Calculated properties

At the r2SCAN level, zinc-blende CdTe [F-43m] (+4.5% shear strain between [001] and [110]) (remark: without LO-TO splitting) shows an ω_max(Γ) of 137 cm-1. In experiments on unstrained CdTe (F-43m), the highest zone-centre phonon is 141 cm⁻¹ (Raman scattering). According to MS2, YRh2B2C [I4/mmm] has an average volume per atom of 12.2 Å³ per atom. According to r2SCAN, Mg₂TaN₃ [C2/c, monoclinic] has a cell parameter a of 9.464 Å, a cell parameter along the b axis of 6.158 Å, a cell parameter along the c axis of 5.682 Å, a mass density of 6.138 g/cm3, an average nearest-neighbour interatomic distance of 2.008 Å and an interaxial angle β in the conventional cell of 117.4 degrees. According to PBEsol, Sr₅CaMg₂Ag₄ [I4/mmm, tetragonal] has a mass density of 4.451 g/cm3, an average nearest-neighbour interatomic distance of 3.335 Å, a cell parameter a of 5.439 Å, a cell parameter along the c axis of 24.17 Å and an average distance from the Ca site to its 14 nearest neighbors of 3.492 Å.